Compound  Symmetry  System  Functional  Remark  Theoretical band gap [eV]  lab value
cubic HfPdZn2  F-43m, cubic  -  LDA  -  0.00  -
rhombohedral Ag8F6S  R-3, rhombohedral  (10-10) in-plane biaxial strain of +1.5%, no out-of-plane cell relaxation  r2SCANh+SOC  -  0.99  -
rhombohedral AuBa  R-3m, rhombohedral  same cell size and shape as BaIr  HSE06  -  0.00  -
monoclinic AlGa4N3PSb  Cm, monoclinic  -  PBEsol  -  0.00  -
monoclinic ordered PbS0.2Se0.8  C2/m, monoclinic  -  HSE12s  -  0.70  -
tetragonal Br3CsPb  I4/mcm, tetragonal  biaxially strained by +0.8% in the (110) plane  revTPSS  -  1.99  -
monoclinic KLi2SSbSe3  Cm, monoclinic  -  r2SCANh  -  2.22  -
tetragonal Pt5SiSn  P4/mmm, tetragonal  -  PBEsol  -  0.00  -
monoclinic ordered SnSe0.2Te0.8  C2/m, monoclinic  -  HSE06  doubtful: the gap is so narrow that the bands may be crossed or inverted  0.13  -
HfZrS2Se2  Cm  +1% uniaxial strain along [010]  MN12-SX  -  1.54  -
CaAu5  P6/mmm  -  PBEsol+SOC  -  0.00  CaAu5 (AuBe5 type, F-43m): band gap = 0 eV (a metal, no gap)
tetragonal HNaS  I4/m, tetragonal  (001) in-plane biaxial strain of +2.4%, no out-of-plane cell relaxation  PBE0  -  4.59  -
TeO2  C2  at 1.5 GPa  HSE06  -  4.28  TeO2 (P41212): optical gap = 3.69 eV (from a Tauc plot for an indirect gap, at room temperature, by diffuse reflectance, on a powder)
tetragonal F5V  P4/n, tetragonal  pressurized to 6 GPa  r²SCAN  -  3.71  -
GaSb  Fm-3m  -  HISS  -  0.00  GaSb (zinc-blende, F-43m): band gap = 0.68 eV (direct)
tetragonal ordered TaIn0.5Al0.5  I-4m2, tetragonal  same cell size and shape as Zr2InAl  HSE06  -  0.00  -